First-principles data

Compound & Symmetry & Case & Theory & Remark & Result & lab value \\
\hline
HgGa2Te2Se2 & P1 & - & r²SCAN & - & bulk modulus 34 GPa & - \\
Mo5Sb4 & I4/m & - & MACE-MPA-0 (machine-learned potential) & without LO-TO splitting & highest zone-center phonon 209 cm⁻¹ & - \\
zirconium orthogermanate & No. 119 & - & rigid-ion Morse (force field) & doubtful: it relaxed to a cell whose proportions differ from the given one's by over 8% & shear modulus (Hill average) 82.69 GPa; Young's modulus (Hill average) 220.1 GPa; elastic constant C11 437.3 GPa; elastic constant C12 125.3 GPa; elastic constant C13 143.6 GPa; elastic constant C33 285.5 GPa & - \\
ZrTi$_2$SrO$_6$ & No. 123 & - & PBEsol & - & density of states within about 0.2 eV of the Fermi level 0.493 states/eV per atom & - \\
Ba2CaMgCd2Sb2As2 & Cm & - & PET-MAD-S 1.6 (machine-learned potential) & - & bulk modulus 41 GPa & - \\
VPbS$_3$ & No. 36 & on the lattice of BaVS3 & WC & - & density of states within about 0.2 eV of the Fermi level 0.441 states/eV per atom; spin polarisation near the Fermi level 69.67 %; largest spin moment on one atom 0.702 μB & - \\
TaLaSr$_2$O$_6$ & No. 148 & - & DD-r2SCANH & - & calculated band gap 6.1 eV & - \\
Co4PtNi4 & I4/mmm & -2.4% uniaxial strain along [100] & PBEsol & - & density of states within about 0.2 eV of the Fermi level 0.936 states/eV per atom; spin polarisation near the Fermi level -61.61 %; largest spin moment on one atom 1.674 μB; energy relative to the unstrained cell 6.896 meV/atom; uniaxial stress, positive in tension -8.478 GPa & - \\
Ge$_2$N$_2$O & No. 36 & - & HSE06 & - & lattice constant a 9.350 Å; lattice constant b 5.784 Å; lattice constant c 5.127 Å; density 4.534 g/cm³; mean distance to the nearest neighbour 1.778 Å; shortest distance from N to its first shell of neighbours 1.818 Å & a = 9.312, b = 5.755, c = 5.105 Å (time-of-flight neutron diffraction, on the paper's own axes) \\
SrBaTe$_2$O$_8$ & No. 164 & - & DD-r2SCANH & - & calculated smallest direct gap 6.761 eV & - \\
Sn$_2$Ag$_3$Cu$_3$Sb$_2$ & No. 6 & - & r²SCAN & - & formation energy 0.1 eV per atom & - \\
Au$_3$Na$_2$KAsP & No. 1 & - & r2SCAN0 & doubtful: it includes the strain energy of another functional's geometry & energy relative to the R3m order 0.850 meV/atom & - \\